Simulation summary

compound	symmetry	system	experiment	functional	remark	result
MgCdSSe	P3m1	at 1 GPa	-	DFT-r2SCAN	-	minimum optical phonon frequency ω_min at the Γ point (imaginary modes negative) 26.89 cm-1; mean clamped-ion dielectric constant 4.819; directionally averaged long-wavelength refractive index 2.195
Ga5N2P2Sb	R3m	-	-	PET-OMat-S (machine-learned potential)	-	V/N 18.5 Å³ per atom
ordered RhCd0.5Hg1.5	Cmmm, orthorhombic	-	-	DFT-r2SCAN	-	maximum first-shell bond length around cadmium 3.011 Å
La3Ni2Au2	C2/m, monoclinic	-	-	DFT-HSE06	-	formation energy from the elements -0.61 eV/atom
NaLi3Sr2Se4	Cm, monoclinic	-	-	DFT-HSE06	-	theoretical smallest valence-to-conduction band gap at the same k-point 3.844 eV
InGa6Sb7	I-4m2	-	-	PET-MAD-S 1.6 (machine-learned potential)	-	K_0 47 GPa
arsenic(III) oxide	P31c, trigonal	-	As2O3 (monoclinic, P21/c): band gap = 4.0 eV	DFT-HSE06	-	theoretical smallest valence-to-conduction band gap at the same k-point 4.066 eV
TaNbC	P31m, trigonal	-	-	DFT-HSE06	-	average DOS within approximately ±0.2 eV of the Fermi level 0.289 states/eV per atom
Ba2MgB2O6	C2/m, monoclinic	-	-	DFT-PBEsol	-	mean bond length between the Ba site and its 9 nearest neighbours 2.795 Å
Au2In2SeS3	Cm, monoclinic	-	-	WC	doubtful	direction-averaged hole mass m_h (harmonic mean) 0.760 m₀
Mo2GaC	R3m, rhombohedral	-	-	DFT-PBEsol	-	K_0 214 GPa
potassium metagallate	P6_3/mmc, hexagonal	-	-	DFT-PBEsol	-	K_0 119 GPa
Sb2Ga2S5Se	C2	-	-	DFT-HSE06	-	mean bond length between the Sb site and its 6 nearest neighbours 2.959 Å
NaSrBi	F-43m, cubic	-	-	DFT-r2SCAN	-	theoretical E_g 1.37 eV
tetragonal molybdenum monoboride	-	-	band gap = 0 eV (α, metallic, no gap)	HISS	-	theoretical E_g 0.00 eV
Ba2MgH6	Fm-3m, cubic	-	-	PBEsol+D3(BJ)	-	V/N 13.4 Å³ per atom
MoAu2	C2/c, monoclinic	-	-	r²SCAN+rVV10	-	minimum optical phonon frequency ω_min at the Γ point (imaginary modes negative) -84.38 cm-1
Ni5Si	Cmmm, orthorhombic	-	-	AM05	-	net spin moment 0.14 μ_B/atom
rutile germania	-	uniaxial strain ε = -1% along [001]	unstrained GeO2 (rutile, P42/mnm): band gap = 4.68 eV	DFT (LDA)	-	theoretical E_g 1.51 eV
K2Li4PSb	Pmm2, orthorhombic	-	-	PBEsol+D4	-	minimum optical phonon frequency ω_min at the Γ point (imaginary modes negative) 65.71 cm-1
LaPd2Al	R-3m	-	-	DFT-HSE06	-	minimum optical phonon frequency ω_min at the Γ point (imaginary modes negative) 88.19 cm-1
Ta4RhAu3	I4/mmm, tetragonal	-	-	DFT-HSE06	-	formation energy from the elements -0.17 eV/atom
chalcopyrite AuInS2	-	in the unit cell of AgInS2	-	PET-OMAD-S (machine-learned potential)	without LO-TO splitting	maximum zone-center phonon frequency (no LO-TO splitting) 293 cm-1
ordered In0.8Al0.2Sb	I-4m2, tetragonal	-	-	DFT-PBEsol	-	minimum optical phonon frequency ω_min at the Γ point (imaginary modes negative) 34.01 cm-1
HgGa2Se2	R-3m, rhombohedral	-	-	DFT-HSE06	-	cell length a 3.779 Å; unit-cell edge length c 36.26 Å; crystallographic density D_x 5.531 g/cm³; mean distance to the closest neighbouring atom 2.722 Å
D03 Fe3Ga	-	under +4.5% shear between [001] and [110]	unstrained Fe3Ga (Fm-3m): ordered moment = 1.7 μB (for Fe)	DFT-r2SCAN	-	average DOS within approximately ±0.2 eV of the Fermi level 0.771 states/eV per atom; mean Fermi velocity ⟨v_F⟩ 3.309 10⁵ m/s; degree of spin polarisation around E_F -57.05 %; largest local spin magnetic moment μ_spin 2.702 μB; strain energy per atom 3.803 meV atom⁻¹; shearing stress (τ) 3.325 GPa
MgCd2WO6	R3, rhombohedral	-	-	DFT-r2SCAN	-	K_0 140 GPa
NaLi3ZrSe4	P-43m	-	-	DFT-r2SCAN	-	direction-averaged hole mass m_h (harmonic mean) 1.707 m₀
HfZr3Ni2Ga6	R3m, rhombohedral	-	-	SevenNet-0 (machine-learned potential)	-	Voigt–Reuss–Hill shear modulus 48.46 GPa; Young's modulus E in the Hill approximation 130.1 GPa; frequency of the highest optical mode at Γ in the computed cell 282.1 cm-1; formation energy referenced to the R-3m phases of Hf2NiGa3 and Zr2NiGa3 0.585 meV atom⁻¹; Poisson's ratio (Hill) 0.343; polycrystalline longitudinal sound velocity 4.904 km s⁻¹
RuGe2	Pnnm, orthorhombic	in the unit cell of PtGe2	-	r²SCAN+rVV10	-	average DOS within approximately ±0.2 eV of the Fermi level 0.083 states/eV per atom
YSbSe4	P-1, triclinic	at 0.5 GPa	-	HSE06+D3(BJ)	-	theoretical smallest valence-to-conduction band gap at the same k-point 1.422 eV
TaTiW4Mo2	P-4m2, tetragonal	-	-	DFT-r2SCAN	-	average DOS within approximately ±0.2 eV of the Fermi level 0.558 states/eV per atom